{"formula": "MgPb₂TeO₆", "sg": "#225", "xc": "PBEsol", "volume [Å³/atom]": 12.7, "experimental value": "volume 12.79 Å³/atom (diffraction)"}